Calculated properties

With DFT (LDA), we obtain for Pt3Ru6NbTa2 in C2/m (2 GPa) a density of states N(E) averaged over approximately E_F ± 0.4 eV of 0.741 states/eV per atom.
With DFT-PBEsol, we obtain for AuTlSe2 in C2 a formation energy of -0.1 eV/atom.
Calculations on CdPb5S6 in C2/m with hybrid DFT (HSE06) yield a mean atomic volume of 26 Å³/atom.
With AM05, we obtain for LiY2Si2 in P4/mbm a mean atomic volume of 21 Å³/atom.
Calculations on ordered InTe0.5S0.5 in Pmn21 (uniaxially strained by +1.2% along [001]) with PET-OMAD-S (machine-learned potential) yield a mean atomic volume of 27 Å³/atom.
Calculations on FeV5 in Cmmm with DFT-PBEsol yield a softest optical mode frequency at q = 0 (negative if unstable) of 220.1 cm-1.
Calculations on LiAuCa in Imm2 (4.5 GPa) with DFT-PBEsol (remark: without LO-TO splitting) yield a highest optical phonon frequency at Γ of 409 cm-1.
Calculations on Ga3B2P5 in Imm2 with HISS yield a K_0 of 119 GPa.
Calculations on CuAg2PS4 in I-4 with PET-OMAD-S (machine-learned potential) yield a VRH shear modulus G of 18.71 GPa, an E_Hill of 51.72 GPa, a c11 of 95.12 GPa, a c12 of 69.20 GPa, a c13 of 63.22 GPa and a c33 of 80.96 GPa.
Calculations on V2Sr2O7 in C2/m with HSE06+BSE yield a binding energy E_bind of the lowest momentum-direct exciton of 2.497 eV and an energy of the first bright exciton of 3.067 eV.
With MACE-MPA-0 (machine-learned potential), we obtain for Sn2Rh in I4/mcm (+2% isotropic strain within the (001) plane) a softest optical mode frequency at q = 0 (negative if unstable) of 74.88 cm-1.
With hybrid DFT (HSE06), we obtain for MgNi2IrB in P4/mmm a K_0 of 187 GPa.
Calculations on MoCrLa2O8 in C2 (uniaxially strained by +3% along [001]) with DFT (r2SCAN) yield a softest optical mode frequency at q = 0 (negative if unstable) of 57.57 cm-1.
Calculations on Zn3Cd2CuO6 in R3 with PET-OMat-S (machine-learned potential) yield a VRH shear modulus G of 23.63 GPa, an E_Hill of 65.98 GPa, a c11 of 137.2 GPa, a c12 of 88.93 GPa, a c13 of 83.23 GPa and a c33 of 171.9 GPa.
With BEEF-vdW, we obtain for Ni8MoCr in P4/m a formation energy of 0.0 eV/atom.
With HISS, we obtain for Al6PdCa in P4/mmm a softest optical mode frequency at q = 0 (negative if unstable) of 109.0 cm-1.
Calculations on SnZn2AuLa in Imm2 with hybrid DFT (HSE06) yield a calculated E_gap of 0.0 eV.
With DFT (r2SCAN), we obtain for ZnSr5O6 in C2/m (remark: doubtful: two programs disagree under PBEsol) a harmonic mean of the directional hole effective masses of 0.959 m_0.
Calculations on B2NP in Pmn21 (-2.25% uniaxial strain along [010], other dimensions held) with DFT (r2SCAN) yield a ⟨d_NN⟩ of 1.666 angstrom, a shortest N–X distance (X in the first shell) of 1.561 angstrom and a longest N–neighbour distance in the first coordination sphere of 1.715 angstrom.
With DFT-PBEsol, we obtain for ordered InP0.25Sb0.75 in R3m (fixed Ga4PSb3 cell) a softest optical mode frequency at q = 0 (negative if unstable) of -29.46 cm-1.
With SCAN+rVV10, we obtain for CdSbCl in P21/m a formation energy of -0.6 eV/atom.
Calculations on TiSiC2 in R3m ((0001) plane strained biaxially by +2%, remaining dimensions unchanged) with DFT (r2SCAN) (remark: without LO-TO splitting) yield a highest optical phonon frequency at Γ of 798 cm-1.
With MACE-MPA-0 (machine-learned potential), we obtain for ordered Mg0.5Cd0.5O in I-42d a mean atomic volume of 14 Å³/atom.
Calculations on Pb6SnS3Te4 in Cm with PET-MAD-S 1.6 (machine-learned potential) yield a mean atomic volume of 32 Å³/atom.
Calculations on GeZr2TiO8 in Cmm2 (fixed HfZr2TiO8 cell) with evGW0@r2SCAN yield a calculated minimum vertical band gap of 3.969 eV.
Calculations on Ag5ZrO3 in P31m with AM05 yield a formation energy of -0.8 eV/atom.
With SCAN+rVV10, we obtain for alpha-As2Te3 in C2/m (-2% biaxial strain in the (001) plane) a strain energy E_s of 4.620 meV/atom and a ⟨σ_∥⟩ (tension positive) of -1.318 GPa.
With DFT (r2SCAN), we obtain for CoYF6 in R-3 (fixed InCoF6 cell) (remark: doubtful: the run may have ended in a false, metastable or unconverged electronic or spin state; without LO-TO splitting) a highest optical phonon frequency at Γ of 597 cm-1.
Calculations on TaVC2 in Pmmn with rSCAN (remark: doubtful: it includes the strain energy of another functional's geometry) yield a formation energy of -0.6 eV/atom.
With DFT-PBEsol, we obtain for Li2NaRbSe2 in P4mm a c33 of 25.17 GPa, a c44 of 8.12 GPa, a ν_H of 0.264, a polycrystalline P-wave velocity of 3.410 km s⁻¹, a polycrystalline transverse sound velocity of 1.932 km s⁻¹ and a Debye temperature derived from elastic moduli of 221.2 K.
When Sn3La (Pm-3m) is measured, the volume is 27.17 Å³/atom (diffraction). Calculations on L12 Sn3La in Pm-3m with hybrid DFT (HSE06) yield a mean atomic volume of 27 Å³/atom.
Calculations on ScNiC2 in Amm2 with hybrid DFT (HSE06) yield a K_0 of 185 GPa.